Simulation summary

At the GGA-PBE level, NiMoAl₁₀ (space group P312, #149) ((0001) plane strained biaxially by -1.5%) shows an electronic DOS in a window of about ±0.4 eV centered on the Fermi energy of 0.493 states/eV per atom, a ΔE vs. the undeformed cell of 3.334 meV per atom and an average of the two in-plane principal stresses (tension taken as positive) of -2.508 GPa. At the LDA level, germanium monosulfide (GeS) (space group R3m, #160) ((0001) plane strained biaxially by -0.75%) shows a strain along the (0001) plane normal of 0.804 %. According to MACE-MPA-0 (machine-learned potential), Au₃Na₅O₄ (space group I4/mmm, #139) has a Hill-averaged shear modulus GH of 30.64 GPa, a Young's modulus (Voigt–Reuss–Hill average) of 77.03 GPa, an elastic stiffness coefficient c11 of 77.86 GPa, an elastic stiffness coefficient c12 of 26.43 GPa, an elastic stiffness coefficient c13 of 22.55 GPa and an elastic stiffness coefficient c33 of 217.6 GPa. At the GGA-PBE level, Sr₂HfTiO₆ (space group P4/mmm, #123) (under an applied pressure of 6 GPa) shows a volume of 12.8 Å³ per atom. At the PBE+U level, Mn₄Fe₃AgO₁₂ (space group Im3̄, #204) shows a unit-cell parameter a of 7.456 Å. According to GGA-PBE, HfSn₂SiO₈ (space group Pmmm, #47) (remark: doubtful: it includes the strain energy of another functional's geometry) has a ΔEf of -2.15 eV/atom. At the GGA-PBEsol level, AlGe₂TaO₆ (space group P4/mmm, #123) shows a unit-cell parameter a of 3.861 Å, a c of 7.661 Å, a crystal density of 6.530 g cm⁻³, an average nearest-neighbor distance ⟨dNN⟩ of 2.011 Å, a shortest center-to-vertex distance in the O coordination polyhedron of 1.845 Å and a longest O bond length in the first coordination shell of 1.985 Å. At the SevenNet-0 (machine-learned potential) level, InGa₂AlSb₄ (space group Pmm2, #25) shows a bulk modulus of 41 GPa. As measured, unstrained CdS (wurtzite, P63mc) has an electron mass of 0.21 m_e (300 K). According to LDA, wurtzite cadmium sulfide ((112̄0) plane strained biaxially by -1.2%) has an effective mass of electrons of 0.11 m_0. Experiment gives Ni (Fm-3m) a volume of 10.94 Å³/atom (293 K, diffraction). At the ADP (force field) level, nickel (Ni) shows a volume of 10.9 Å³ per atom. According to PET-OMat-S (machine-learned potential), Ni₃Sn (space group Fm3̄m, #225) (remark: without LO-TO splitting) has a highest phonon wavenumber at q = 0 (without LO–TO splitting) of 230 cm-1. At the r²SCAN level, hexagonal La2O3 (space group P-3m1) (remark: doubtful) shows a directionally averaged hole effective mass (harmonic mean) of 1.972 m_0.